Compound, Symmetry, System, experimental value, Theory, Result
InGa2AlO6 (indium gallium aluminum oxide), R3, -, -, SevenNet-0 (machine-learned potential), cell volume per atom 10.5 Å³/atom
SiCO4, P2, "(001) biaxial strain, ε_∥ = +4.5%, ε_⊥ = 0", -, SevenNet-0 (machine-learned potential), lowest q = 0 optical phonon frequency ν_opt (minus sign if imaginary) 77.92 1/cm
Fe-Co-Ni compound Fe3Co2Ni, P4/mmm, -, -, SevenNet-l3i5 (machine-learned potential), cell volume per atom 11.5 Å³/atom
CdZn3O4 (cadmium zinc oxide), Amm2, -, "CdZn3O4 (alloy, P63mc): band gap 2.46 eV (film, near-band-edge luminescence)", HSE06@PBE, calculated bandgap energy 1.94 eV